| Crystal | Symmetry | Case | Functional | Remark | Result | lab value |
|---|---|---|---|---|---|---|
| Rb2FeF5 | #123 | +1.5% axial strain in the [001] direction | r2SCAN | - | V/N 19.0 A^3/atom | unstrained Rb2FeF5 (Pnma): volume 16.48 Å³/atom (diffraction) |
| Mo2S2SeTe | - | sheet, +2.4% biaxial strain in its plane | MGGAC | doubtful | ionization potential (IP) 6.09 eV | - |
| Sr4CoNi3Ga8 | #8 | - | r2SCAN | - | average first-shell bond length around the Sr site 3.399 Å | - |
| KNiGaF6 | #149 | - | PBEsol+U | - | maximum site-projected spin moment 1.860 μB | - |
| TaNi6Sb | #123 | - | optB86b-vdW | doubtful: it includes the strain energy of another functional's geometry | E_f -0.25 eV atom⁻¹ | - |
| Gd4BiSbN4 | #123 | - | PBEsol | - | near-Fermi-level density of states (DOS, window half-width ≈ 0.2 eV) 0.593 states/eV per atom; spin polarisation of the electronic states near the Fermi level 34.88 %; shear modulus (VRH average) 18.42 GPa; Young's modulus (Voigt–Reuss–Hill average) 48.66 GPa; c11 88.46 GPa; c12 44.12 GPa | - |
| ZnSnS | #156 | lattice parameters set to HgSnS values | LDA | - | calculated band gap Eg 0.00 eV | - |
| Li2CuCl3 | #139 | - | MACE-MPA-0 (machine-learned potential) | - | min. optical phonon freq. at Γ (imag. as negative) 33.50 cm⁻¹ | - |
| In2Al4As5Sb | #156 | lattice parameters set to In2Al4P5Sb values | r2SCAN | - | direction-averaged hole mass mh (harmonic mean) 0.268 m_e | - |
| MgZn3Hg2S2Se4 | #8 | - | PBE0 | - | calculated band gap Eg 2.09 eV | - |
| YScCu2O4 | #164 | biaxial ε∥ = -3.6%, (0001) plane | HSE06 | - | calculated band gap Eg 3.92 eV | - |
| Pb3ZrTiRuO9 | #38 | biaxial ε∥ = +1.2%, (100) plane | PBEsol+DMFT | - | largest screened d-shell local moment in the paramagnetic phase 1.495 μB; maximum equal-time d-shell moment 1.952 μB; quasiparticle mass renormalisation 4.148 | - |